Calculated properties

With PBEsol, we obtain for rock-salt LiCl (Fm-3m) a shear modulus (Hill average) of 23.71 GPa, a Young's modulus (Hill average) of 58.05 GPa, an elastic constant C11 of 63.43 GPa, an elastic constant C12 of 20.92 GPa and an elastic constant C44 of 25.50 GPa. When LiCl (Fm-3m) is measured, the shear modulus is 20.04 GPa (rock salt, 300 K, Hill average of single-crystal constants, ultrasonic pulse), the Young's modulus is 47.97 GPa (NaCl structure, polycrystal, 298 K, Voigt-Reuss-Hill average of single-crystal constants, from single-crystal elastic constants), the C11 is 49.4 GPa (300 K), the C12 is 23.1 GPa (single crystal, 300 K) and the C44 is 24.95 GPa (single crystal, 295 K).

Calculations on Au (Fm3̄m) with MACE-MPA-0 (machine-learned potential) yield a shear modulus (Hill average) of 19.48 GPa, a Young's modulus (Hill average) of 55.76 GPa, an elastic constant C11 of 151.0 GPa, an elastic constant C12 of 127.3 GPa, an elastic constant C44 of 27.17 GPa and a Poisson's ratio (Hill average) of 0.431. Experimentally, it has a shear modulus of 28 GPa (fcc, 293 K), a Young's modulus of 80 GPa, a C11 of 191 GPa (fcc), a C12 of 157 GPa (fcc), a C44 of 42 GPa (fcc, 298 K) and a Poisson's ratio of 0.42 (hard drawn).

With PET-OMAD-S (machine-learned potential), we obtain for cubic Li3Bi (Fm-3m) a shear modulus (Hill average) of 19.14 GPa, a Young's modulus (Hill average) of 46.67 GPa, an elastic constant C11 of 36.46 GPa, an elastic constant C12 of 23.28 GPa, an elastic constant C44 of 37.66 GPa and a Poisson's ratio (Hill average) of 0.219.

With PET-OMAD-S (machine-learned potential), we obtain for PdZnF₆ (R3̄) a shear modulus (Hill average) of 26.67 GPa, a Young's modulus (Hill average) of 64.13 GPa, an elastic constant C11 of 60.52 GPa, an elastic constant C12 of 3.53 GPa, an elastic constant C13 of 34.86 GPa and an elastic constant C33 of 91.50 GPa.

Calculations on GaBP2 (P-4m2) with LDA yield a shear modulus (Hill average) of 83.04 GPa, a Young's modulus (Hill average) of 203.6 GPa, an elastic constant C11 of 237.8 GPa, an elastic constant C12 of 41.23 GPa, an elastic constant C13 of 80.46 GPa and an elastic constant C33 of 239.5 GPa.

With PET-OMAD-S (machine-learned potential), we obtain for Na₂AuSn (F4̄3m) a shear modulus (Hill average) of 16.32 GPa, a Young's modulus (Hill average) of 43.55 GPa, an elastic constant C11 of 56.26 GPa, an elastic constant C12 of 37.66 GPa, an elastic constant C44 of 23.77 GPa and a Poisson's ratio (Hill average) of 0.335.

Calculations on B2 CoGa (Pm3̄m) (on the lattice of CoAl) with MACE-MPA-0 (machine-learned potential) yield a shear modulus (Hill average) of 89.34 GPa, a Young's modulus (Hill average) of 235.4 GPa, an elastic constant C11 of 288.0 GPa, an elastic constant C12 of 178.0 GPa, an elastic constant C44 of 123.7 GPa and a Poisson's ratio (Hill average) of 0.317.

Calculations on rock-salt PbSe with PBE yield a shear modulus (Hill average) of 27.22 GPa, a Young's modulus (Hill average) of 68.70 GPa, an elastic constant C11 of 116.7 GPa, an elastic constant C12 of 13.79 GPa, an elastic constant C44 of 17.26 GPa and a highest zone-centre vibration of the computed cell of 83.70 cm⁻¹. In the lab, it shows a shear modulus of 25.9 GPa (clausthalite), a Young's modulus of 66.9 GPa (clausthalite), a C11 of 124 GPa (cubic), a C12 of 19.3 GPa (rock salt, 298 K) and a C44 of 15.91 GPa (298 K).

Calculations on CoRuAl₂ (P4/mmm) with PBEsol yield a shear modulus (Hill average) of 123.9 GPa, a Young's modulus (Hill average) of 309.6 GPa, a highest zone-centre vibration of the computed cell of 422.0 cm⁻¹, an energy of mixing from RuAl and CoAl in the Pm-3m structure of -3.227 meV/atom, a Poisson's ratio (Hill average) of 0.250 and a longitudinal speed of sound in a polycrystal of 7.177 km/s.

With SevenNet-0 (machine-learned potential), we obtain for W₂CoNi (Pmmm) a shear modulus (Hill average) of 34.07 GPa, a Young's modulus (Hill average) of 97.84 GPa, a Poisson's ratio (Hill average) of 0.436, a longitudinal speed of sound in a polycrystal of 4.444 km/s, a transverse speed of sound in a polycrystal of 1.500 km/s and an elastic Debye temperature of 214.4 K.

With MACE-MPA-0 (machine-learned potential), we obtain for HfZrMo₂N₄ (P4/mmm) a shear modulus (Hill average) of 89.12 GPa, a Young's modulus (Hill average) of 241.7 GPa, an elastic constant C11 of 411.9 GPa, an elastic constant C12 of 288.0 GPa, an elastic constant C13 of 151.8 GPa and an elastic constant C33 of 508.5 GPa.

Calculations on WPtGe₂ (Fm3̄m) with PET-MAD-S 1.6 (machine-learned potential) yield a shear modulus (Hill average) of 70.40 GPa, a Young's modulus (Hill average) of 189.8 GPa, an elastic constant C11 of 346.0 GPa, an elastic constant C12 of 139.5 GPa, an elastic constant C44 of 54.23 GPa and a Poisson's ratio (Hill average) of 0.348.

With SevenNet-0 (machine-learned potential), we obtain for TiNbMoRu (F4̄3m) a shear modulus (Hill average) of 29.30 GPa, a Young's modulus (Hill average) of 84.08 GPa, an elastic constant C11 of 260.5 GPa, an elastic constant C12 of 191.3 GPa, an elastic constant C44 of 26.23 GPa and a Poisson's ratio (Hill average) of 0.435.

With PBEsol, we obtain for Ca₃BN₃ (P4/mmm) (-1.2% biaxial strain in the (001) plane) a shear modulus (Hill average) of 30.31 GPa, a Young's modulus (Hill average) of 82.10 GPa, an elastic constant C11 of 190.7 GPa, an elastic constant C12 of 50.47 GPa and an elastic constant C13 of 53.34 GPa.

Calculations on WVN₂ (P6̄m2) with PET-OMAD-S (machine-learned potential) yield a shear modulus (Hill average) of 193.0 GPa, a Young's modulus (Hill average) of 486.3 GPa, an elastic constant C11 of 573.0 GPa, an elastic constant C12 of 190.7 GPa, an elastic constant C13 of 208.9 GPa and an elastic constant C33 of 685.0 GPa.

With PET-OMAD-S (machine-learned potential), we obtain for La₄PTe₃ (Pm3̄m) a shear modulus (Hill average) of 14.28 GPa, a Young's modulus (Hill average) of 39.38 GPa, a highest zone-centre vibration of the computed cell of 164.0 cm⁻¹, an energy of mixing from LaTe and LaP in the Fm-3m structure of 18.71 meV/atom, a Poisson's ratio (Hill average) of 0.379 and a longitudinal speed of sound in a polycrystal of 3.363 km/s.

Calculations on C (Fd3̄m) (at 9 GPa) with PET-OMAD-S (machine-learned potential) yield a shear modulus (Hill average) of 486.6 GPa, a Young's modulus (Hill average) of 1079 GPa, an elastic constant C11 of 1008 GPa, an elastic constant C12 of 186.3 GPa, an elastic constant C44 of 544.8 GPa and a Poisson's ratio (Hill average) of 0.109. Measurements on C (cubic, Fd-3m) at ambient pressure find a C11 of 1076.4 GPa (298 K), a C12 of 125 GPa (single crystal) and a C44 of 577.4 GPa (298 K). Measurements on C (diamond, Fd-3m) at ambient pressure find a shear modulus of 535 GPa (Voigt-Reuss-Hill average), a Young's modulus of 1000 GPa (298 K) and a Poisson's ratio of 0.07 (298 K).

Calculations on Na2O (Fm-3m) (at 7.5 GPa) with PBEsol yield a shear modulus (Hill average) of 39.51 GPa, a Young's modulus (Hill average) of 101.7 GPa, an elastic constant C11 of 142.3 GPa, an elastic constant C12 of 48.53 GPa and an elastic constant C44 of 35.24 GPa.

Calculations on hcp Mg (P6₃/mmc) with PET-OMAD-S (machine-learned potential) yield a shear modulus (Hill average) of 19.65 GPa, a Young's modulus (Hill average) of 49.76 GPa, an elastic constant C11 of 62.87 GPa, an elastic constant C12 of 25.17 GPa, an elastic constant C13 of 18.92 GPa and an elastic constant C33 of 67.67 GPa. In the lab, it shows a shear modulus of 17 GPa (298 K, annealed), a Young's modulus of 45 GPa (soft), a C11 of 59.74 GPa (hcp, single crystal, 298 K), a C12 of 26.2 GPa (hcp, single crystal, 298 K), a C13 of 21.6 GPa (at room temperature, on a single crystal) and a C33 of 61.6 GPa (hcp, single crystal, 300 K).

Calculations on WSiC2 (P-4m2) with PET-OMAD-S (machine-learned potential) (remark: doubtful: the cell is unstable against strain in DFT) yield a shear modulus (Hill average) of 41.91 GPa, a Young's modulus (Hill average) of 118.6 GPa, an elastic constant C11 of 345.9 GPa, an elastic constant C12 of 126.6 GPa, an elastic constant C13 of 201.0 GPa and an elastic constant C33 of 370.4 GPa.

With MACE-MPA-0 (machine-learned potential), we obtain for rock-salt ScS (Fm-3m) a shear modulus (Hill average) of 62.18 GPa, a Young's modulus (Hill average) of 155.8 GPa, an elastic constant C11 of 262.7 GPa, an elastic constant C12 of 26.53 GPa, an elastic constant C44 of 39.27 GPa and a Poisson's ratio (Hill average) of 0.253.

Calculations on TaTi₂B₆ (R3̄m) with PET-OMAD-S (machine-learned potential) yield a shear modulus (Hill average) of 236.5 GPa, a Young's modulus (Hill average) of 535.1 GPa, a highest zone-centre vibration of the computed cell of 888.5 cm⁻¹, an energy of mixing from TiB2 and TaB2 in the P6/mmm structure of -32.43 meV/atom, a Poisson's ratio (Hill average) of 0.132 and a longitudinal speed of sound in a polycrystal of 8.709 km/s.

With PBEsol, we obtain for Ga₄SbAs₃ (P4̄3m) a shear modulus (Hill average) of 38.91 GPa, a Young's modulus (Hill average) of 97.05 GPa, a highest zone-centre vibration of the computed cell of 250.1 cm⁻¹, an energy of mixing from GaSb and GaAs in the F-43m structure of 25.11 meV/atom, a Poisson's ratio (Hill average) of 0.247 and a Vickers hardness (empirical estimate) of 5.875 GPa.

With PBEsol, we obtain for 2H-ZnSe a shear modulus (Hill average) of 28.10 GPa, a Young's modulus (Hill average) of 73.76 GPa, an elastic constant C11 of 105.7 GPa, an elastic constant C12 of 50.56 GPa and an elastic constant C13 of 38.21 GPa. Measurements on ZnSe (F-43m) find a shear modulus of 29.1 GPa and a Young's modulus of 70 GPa.

With PET-OMAD-S (machine-learned potential), we obtain for InBNSb (R3m) a shear modulus (Hill average) of 42.99 GPa, a Young's modulus (Hill average) of 112.2 GPa, an elastic constant C11 of 173.7 GPa, an elastic constant C12 of 61.52 GPa, an elastic constant C13 of 47.37 GPa and an elastic constant C33 of 201.1 GPa.

With PET-OMAD-S (machine-learned potential), we obtain for RbKTe (F4̄3m) a shear modulus (Hill average) of 6.17 GPa, a Young's modulus (Hill average) of 15.80 GPa, a highest zone-centre vibration of the computed cell of 94.27 cm⁻¹, an energy of mixing from K2Te and Rb2Te in the Fm-3m structure of 6.147 meV/atom, a Poisson's ratio (Hill average) of 0.280 and a longitudinal speed of sound in a polycrystal of 2.615 km/s.

Calculations on AuInO₂ (P6₃/mmc) with PET-OMAD-S (machine-learned potential) yield a shear modulus (Hill average) of 38.89 GPa, a Young's modulus (Hill average) of 106.2 GPa, an elastic constant C11 of 173.2 GPa, an elastic constant C12 of 77.81 GPa, an elastic constant C13 of 108.4 GPa and an elastic constant C33 of 325.8 GPa.

Calculations on In2Si2O7 (C2/m) with PET-OMAD-S (machine-learned potential) yield a shear modulus (Hill average) of 61.22 GPa, a Young's modulus (Hill average) of 162.6 GPa, a Poisson's ratio (Hill average) of 0.328, a longitudinal speed of sound in a polycrystal of 6.931 km/s, a transverse speed of sound in a polycrystal of 3.505 km/s and an elastic Debye temperature of 510.2 K.

With PBEsol, we obtain for ScAl₂GaN₄ (R3̄m) a shear modulus (Hill average) of 168.6 GPa, a Young's modulus (Hill average) of 409.3 GPa, an elastic constant C11 of 500.6 GPa, an elastic constant C12 of 126.8 GPa and an elastic constant C13 of 86.04 GPa.

With PBEsol, we obtain for CaCd₂P₂ (C2/m) a shear modulus (Hill average) of 37.69 GPa, a Young's modulus (Hill average) of 94.44 GPa, a Poisson's ratio (Hill average) of 0.253, a longitudinal speed of sound in a polycrystal of 4.774 km/s, a transverse speed of sound in a polycrystal of 2.745 km/s and an elastic Debye temperature of 325.4 K.

Calculations on β-LiPb (Pm3̄m) with PET-OMAD-S (machine-learned potential) yield a shear modulus (Hill average) of 13.03 GPa, a Young's modulus (Hill average) of 34.64 GPa, an elastic constant C11 of 50.46 GPa, an elastic constant C12 of 25.38 GPa, an elastic constant C44 of 13.37 GPa and a Poisson's ratio (Hill average) of 0.329.

With PBEsol, we obtain for MgO (Fm-3m) (+4.5% shear strain between [001] and [110]) a shear modulus (Hill average) of 124.3 GPa, a Young's modulus (Hill average) of 295.4 GPa, an energy relative to the unstrained cell of 8.531 meV/atom, a shear stress of 6.489 GPa and a Poisson's ratio (Hill average) of 0.188. In the lab, unstrained MgO (Fm-3m) shows a Young's modulus of 310 GPa (ceramic, typical value) and a Poisson's ratio of 0.175. In the lab, unstrained MgO (rock salt, Fm-3m) shows a shear modulus of 130.3 GPa (single crystal, 300 K, Brillouin light scattering with XRD).